| compound | space group | case | theory | remark | result | expt. |
|---|---|---|---|---|---|---|
| CdZn4S3Te2 | R3m | +1.5% biaxial strain in the (11-20) plane, other dimensions held | r²SCAN | - | lowest q = 0 optical phonon frequency ν_opt (minus sign if imaginary) 29.88 cm^-1 | - |
| Pb₂Cs₂I₄ClBr | Amm2 | - | r²SCAN | - | mean electronic dielectric constant ε∞ 4.660; long-wavelength refractive index n∞ averaged over polarisation directions 2.159 | - |
| Ni₃Co₃Nb₂ | C222 | - | LDA | - | N(E) within ~0.4 eV of EF 1.098 states/eV per atom; degree of spin polarisation around EF -17.88 %; largest local magnetic moment (spin contribution) 0.621 Bohr magnetons; ΔH_mix relative to NbCo₃ (I4/mmm) and NbNi₃ (I4/mmm) 17.41 meV per atom | - |
| Pd₆MgCa | P4/mmm | - | LDA | - | average volume per atom 15 Å^3/atom | - |
| KIBr | C2/m | - | mBEEF | - | effective mass of electrons 1.24 m_0 | - |
| GaZn₂Sr | R-3m | - | PBEsol | - | formation energy -0.2 eV/atom | - |
| GaTlRb₂Se₆ | Cm | cell parameters taken from K₂TlGaSe₆ | PBEsol | - | lowest q = 0 optical phonon frequency ν_opt (minus sign if imaginary) 20.80 cm^-1 | - |
| 1T-SnSe₂ | - | +3% strain applied along the [11-20] axis | r²SCAN+D3(BJ) | doubtful | c-axis component of the lattice thermal conductivity tensor at room temperature 1.402 W m-1 K-1 | unstrained SnSe2 (P-3m1): thermal conductivity 0.9 W/(m K) (single crystal, along c, 300 K, laser flash) |
| NiPtCo₄ | P6/mmm | external pressure of 9 GPa | HSE06 | - | magnetization M 1.5 μB/atom | - |
| Hg₂Tl₂RbCsS₄ | P2 | (001)-plane biaxial strain: -0.5% | r²SCAN | - | average volume per atom 35 Å^3/atom | - |
| orthorhombic InLaO₃ | - | -1.5% strain applied along the [100] axis | PBEsol | - | lowest q = 0 optical phonon frequency ν_opt (minus sign if imaginary) 66.32 cm^-1; mean electronic dielectric constant ε∞ 4.939; long-wavelength refractive index n∞ averaged over polarisation directions 2.222 | - |
| Zn₂CaGe₂ | C2/m | - | SCAN | - | N(E) within ~0.2 eV of EF 0.161 states/eV per atom | - |
| CoSrSi | P4/nmm | - | HSE12s | - | computed E_gap 0.0 eV | - |
| Al₃MgBa | I-4m2 | - | r²SCAN+rVV10 | - | N(E) within ~0.2 eV of EF 0.343 states/eV per atom | - |
| Hg₅Pb₃S₆Se₂ | P3m1 | cell parameters taken from Cd₃Hg₅S₆Se₂ | PBEsol | - | N(E) within ~0.4 eV of EF 0.140 states/eV per atom | - |
| Nb₂AsP | Cm | - | PET-MAD-S 1.6 (machine-learned potential) | - | bulk elastic modulus 161 GPa | - |
| Cd₂ZnS₃ | P-3m1 | - | HSE06 | - | computed minimum direct band gap 1.690 eV | - |
| moganite (SiO2) | C2/c | +3% biaxial strain in the (100) plane | non-SCC DFTB (tight binding) | doubtful | total energy per atom referenced to zero strain 2.516 meV per atom; mean in-plane stress (negative in compression) 1.228 GPa | - |
| Ga₃MgO | Pm-3m | - | HSE06 | without LO-TO splitting | highest optical phonon frequency at Γ 160 cm^-1 | - |
| HfCs₂Cl₂I₄ | C2/m | - | r²SCAN | - | mean electronic dielectric constant ε∞ 3.474; long-wavelength refractive index n∞ averaged over polarisation directions 1.864 | - |
| MoPAs | Cmc21 | - | HSE06 | - | N(E) within ~0.2 eV of EF 0.109 states/eV per atom; VRH shear modulus G 133.6 GPa; Young's modulus (Voigt–Reuss–Hill average) 321.6 GPa; Poisson's ratio from the Hill-averaged bulk and shear moduli 0.203; isotropic aggregate VP 7.047 km/s; transverse sound velocity vt of the polycrystalline aggregate 4.300 km/s | - |
| Bi₂Mn | Pnnm | - | HSE06 | not the ground state; doubtful: it relaxed to a cell whose proportions differ from the given one's by over 8% | lowest q = 0 optical phonon frequency ν_opt (minus sign if imaginary) 19.85 cm^-1 | - |
| α-As₂Se₃ | - | [001] axis strained by -3%, remaining dimensions unchanged | r²SCAN+D3(BJ) | without LO-TO splitting | highest optical phonon frequency at Γ 286 cm^-1 | - |
| InRuSc₂ | P4/mmm | - | MS2 | - | average volume per atom 19 Å^3/atom | volume 19.23 Å³/atom (293 K, diffraction) |
| MgTe | F-43m | - | TM | - | average volume per atom 33 Å^3/atom | MgTe (P63mc): volume 33.00 Å³/atom (diffraction) |
| NbLaCaBaO₆ | I-4 | - | r²SCAN+D3(BJ)-ATM | - | average volume per atom 15 Å^3/atom | - |
| Ti2ZnSi | P4/mmm | - | PBEsol | - | average volume per atom 14 Å^3/atom | - |
| Al4NAs2P | R3m | - | r²SCAN+SOC | - | formation energy -0.6 eV/atom | - |
| L12 PtAu3 | Pm-3m | - | HSE12 | - | N(E) within ~0.4 eV of EF 0.275 states/eV per atom | - |
| AlGaIn₃As₅ | R3m | - | r²SCAN | without LO-TO splitting | highest optical phonon frequency at Γ 363 cm^-1 | - |
| SnCu₂S₃ | Imm2 | (001)-plane biaxial strain: -2% | HSE06 | doubtful | computed E_gap 0.6 eV | - |
| RbNaTeSe | P3m1 | - | HSE06 | - | average volume per atom 38 Å^3/atom | - |